First-principles data

crystal & space group & case & theory & result & expt. \\
\hline
Au2AgZn & P4/mmm & - & DFT-PBEsol & N(E) within ~0.2 eV of E$_{F}$ 0.275 states/eV per atom; average electron speed at the Fermi level 10.91 10⁵ m/s; Hill-averaged shear modulus G$_{H}$ 25.07 GPa; Young's modulus E in the Hill approximation 71.09 GPa; C$_{11}$ 162.7 GPa; C$_{12}$ 127.3 GPa & - \\
L12 Mn$_{3}$Ge & - & -1% (001) biaxial strain & HSEsol & N(E) within ~0.2 eV of E$_{F}$ 0.611 states/eV per atom; spin polarisation of the electronic states near the Fermi level -59.20 %; maximum local spin moment 4.238 μ_B & unstrained Mn3Ge (Pm-3m): ordered moment = 0.87 μB (powder, for Mn, saturation magnetisation per Mn) \\
trigonal Nb$_{2}$CuCS$_{2}$ & No. 156 & under an applied pressure of 10 GPa & AM05 & N(E) within ~0.2 eV of E$_{F}$ 0.274 states/eV per atom & - \\
tetragonal Ga$_{2}$PN & No. 123 & +2.4% (001) biaxial strain & rev-vdW-DF2 & N(E) within ~0.2 eV of E$_{F}$ 0.511 states/eV per atom; average electron speed at the Fermi level 4.907 10⁵ m/s; mean in-plane stress σ$_{∥}$ (positive = tensile) 5.089 GPa & - \\